MACE-MPA-0+D3(BJ) (machine-learned potential) run on Sr2BiVO6 (space group I4/m) (remark: without LO-TO splitting) finished: highest Γ-point phonon frequency = 691 1/cm
PBEsol run on Ni-Cu-Sn compound Ni5CuSn6 (space group P-3m1) (remark: without LO-TO splitting) finished: highest Γ-point phonon frequency = 263 1/cm
MACE-MPA-0 (machine-learned potential) run on InAlBN3 (space group P3m1) (remark: without LO-TO splitting) finished: highest Γ-point phonon frequency = 1082 1/cm
PBEsol run on Heusler MnFe2Al (space group Fm-3m) (remark: not the ground state; without LO-TO splitting) finished: highest Γ-point phonon frequency = 386 1/cm
PBEsol run on InBSF4 (space group F-43m) (remark: doubtful; without LO-TO splitting) finished: highest Γ-point phonon frequency = 1026 1/cm
MACE-MPA-0 (machine-learned potential) run on CdAl2O4 (space group Pnma) (remark: without LO-TO splitting) finished: highest Γ-point phonon frequency = 811 1/cm
PBEsol run on MoSi2-type FeAl2 (space group I4/mmm) (remark: without LO-TO splitting) finished: highest Γ-point phonon frequency = 471 1/cm
PBE run on rock-salt ZrN (space group Fm-3m) (remark: without LO-TO splitting) finished: highest Γ-point phonon frequency = 476 1/cm
r2SCAN run on GeSi3 (space group P-4m2) (remark: without LO-TO splitting) finished: highest Γ-point phonon frequency = 494 1/cm; vs experiment: Si0.75Ge0.25 (diamond-type random alloy, Fd-3m): highest zone-centre phonon = 502 cm⁻¹ (film, 300 K, Raman scattering)
PET-OMAD-S (machine-learned potential) run on Al2CS (space group R3m) (remark: without LO-TO splitting) finished: highest Γ-point phonon frequency = 726 1/cm
PBE run on rutile magnesium fluoride (space group P4_2/mnm) (remark: without LO-TO splitting) finished: highest Γ-point phonon frequency = 488 1/cm; vs experiment: highest zone-centre phonon = 515 cm⁻¹ (polarized Raman scattering at room temperature)
SevenNet-l3i5 (machine-learned potential) run on wurtzite cadmium sulfide (remark: without LO-TO splitting) finished: highest Γ-point phonon frequency = 273 1/cm; vs experiment: CdS (F-43m): highest zone-centre phonon = 246 cm⁻¹ (film, 4.1 nm, 100 K, in situ resonant Raman)
SevenNet-l3i5+D3(BJ) (machine-learned potential) run on LuScAl2O6 (lutetium scandium aluminum oxide) (space group I-42m), on the lattice of LaScAl2O6 (remark: without LO-TO splitting) finished: highest Γ-point phonon frequency = 734 1/cm
PET-OMAD-S (machine-learned potential) run on Ge2InSb3Te4Se4 (space group Cm) (remark: without LO-TO splitting) finished: highest Γ-point phonon frequency = 179 1/cm
PBEsol run on sodium niobate (NaNbO3) (space group R3c) (remark: without LO-TO splitting) finished: highest Γ-point phonon frequency = 904 1/cm
SevenNet-0 (machine-learned potential) run on Fe-Co-Pd compound Fe4Co5Pd (space group Cmmm) (remark: doubtful: it relaxed to a cell whose proportions differ from the given one's by over 8%; without LO-TO splitting) finished: highest Γ-point phonon frequency = 290 1/cm